DFT results

vdW-DF-cx predicts that CdI2-type GeI₂ has a volume of 34.8 Å³ per atom. In experiments on GeI2 (P-6m2), the volume is 32.94 Å³/atom (diffraction).
r²SCAN+rVV10 gives CuNbSe₂ (space group P6₃mc, #186) a volume of 18.6 Å³ per atom.
HSE gives Sr4N2HBr (space group R-3m) a volume of 22.1 Å³ per atom.
r²SCAN predicts that Sr2Ga2I (space group R-3m) has a volume of 30.7 Å³ per atom.
r²SCAN gives SrMgGe (space group Pnma, #62) a volume of 25.8 Å³ per atom.
GGA-PBEsol gives CsSn2 (space group P-3m1) a volume of 40.4 Å³ per atom.
r²SCAN predicts that Na₃MoO₄Cl (space group P4̄3m, #215) has a volume of 17.6 Å³ per atom. Measurements on Na3MoO4Cl (P4/nmm) find a volume of 16.66 Å³/atom (296 K, diffraction).
r²SCAN gives Li₂Sn₂Te₃ (space group R3̄m, #166) a volume of 28.7 Å³ per atom.
r²SCAN predicts that LiMgAuSb (space group F4̄3m, #216) has a volume of 19.7 Å³ per atom.
r²SCAN gives VO2F (space group Cc) a volume of 12.3 Å³ per atom.
r²SCAN predicts that KNa₂VO₄ (space group I4̄2m, #121) has a volume of 14.9 Å³ per atom.
r²SCAN+rVV10 predicts that CdSb8As (space group R3m) has a volume of 28.7 Å³ per atom.